Computed values

Calculations on BeCu$_{2}$SnSeS$_{3}$ (#1) (at 20 GPa) with PET-MAD-S 1.6 (machine-learned potential) (remark: without LO-TO splitting) yield a top zone-centre optical mode of 688 1/cm.
Calculations on NbCr$_{3}$ (#71) (on the lattice of VCr3) with PBEsol yield a density of electronic states g(E) within roughly 0.2 eV on either side of the Fermi level of 0.577 states/eV per atom and a Fermi-surface average of v$_{F}$ of 5.667 10⁵ m/s.
With PET-MAD-S 1.6 (machine-learned potential), we obtain for Pb2Sn2SeSTe2 (Pm) a lowest optical phonon frequency at Γ (imaginary shown as negative) of 34.51 1/cm.
With r2SCAN, we obtain for NaLa$_{2}$TaSO$_{5}$ (#7) a static relative permittivity of 18.9.
With HSE06, we obtain for FrBe$_{2}$BO$_{3}$F$_{2}$ (#155) a computed E$_{g}$ of 7.15 eV.
With r2SCAN, we obtain for Ga$_{4}$AlInN$_{4}$SbP (#8) a mean interatomic distance between aluminum and its 2 nearest neighbouring atoms of 2.024 Å and a mean interatomic distance between indium and its 2 nearest neighbouring atoms of 2.203 Å.
Calculations on ordered Si$_{0.75}$Ge$_{0.25}$O$_{2}$ (#47) with r2SCAN+D3(BJ) yield a volume of 8.1 Å3/atom.
Calculations on LiCd$_{2}$GaS$_{4}$ (#121) (+3% biaxial strain in the (001) plane) with LDA yield a strain energy of 5.241 meV atom⁻¹ and a ⟨σ$_{∥}$⟩ (tension positive) of 1.313 GPa.
Calculations on TiW$_{2}$MoSi$_{8}$ (#47) with HSE06 yield a density of electronic states g(E) within roughly 0.4 eV on either side of the Fermi level of 0.192 states/eV per atom.
Calculations on TiCoAg (I4mm) with PBEsol yield a lowest optical phonon frequency at Γ (imaginary shown as negative) of 146.6 1/cm.
With SG4, we obtain for MgCaScIn (#216) a computed E$_{g}$ of 0.00 eV.
Calculations on TaNi2Cu (P4/mmm) with r2SCAN yield a volume of 12.6 Å3/atom.
Calculations on LiMgHgSb (#216) with r2SCAN+D3(BJ) (remark: doubtful: it includes the strain energy of another functional's geometry) yield a heat of formation of -0.40 eV/atom.
Calculations on SbCrF6 (R-3) with r2SCAN yield a heat of formation of -2.70 eV/atom.
Calculations on ZnPSe$_{3}$ (#148) with r2SCAN+rVV10 yield an electron effective mass of 0.19 m0.
With r2SCAN, we obtain for CrVO4-type InPO4 (Cmcm) a volume of 12.2 Å3/atom. As measured, InPO4 (Cmcm) has a volume of 11.75 Å³/atom (diffraction).
With HISS, we obtain for NaBrCl$_{2}$ (#194) a computed min. direct gap of 3.844 eV.
Calculations on TiWGeSi$_{3}$ (#99) with BEEF-vdW yield a computed E$_{g}$ of 0.00 eV.
With LDA, we obtain for CsZnInBr4Cl2 (C2) a volume of 32.5 Å3/atom.
Calculations on CdZn$_{3}$SeTe$_{3}$ (#160) with PBEsol yield a volume of 28.0 Å3/atom.
With r2SCAN, we obtain for Cd$_{2}$SbI (#122) a hole effective mass (harmonic mean over directions) of 0.665 m0 and a maximum zone-centre vibrational frequency of the computational cell of 196.8 1/cm.
With HSE06, we obtain for MgCd5Te6 (C222) (+3% shear strain between [010] and [001]) a computed min. direct gap of 1.698 eV, a strain energy of 1.980 meV atom⁻¹ and a shear stress of 0.603 GPa.
Calculations on HfZr$_{2}$Co$_{3}$Zn$_{3}$In$_{3}$ (#44) (+1% biaxial strain in the (001) plane) with PET-MAD-S 1.6 (machine-learned potential) yield a volume of 16.3 Å3/atom.
Calculations on PbBi$_{2}$O$_{4}$ (#166) with LDA (remark: without LO-TO splitting) yield a top zone-centre optical mode of 615 1/cm.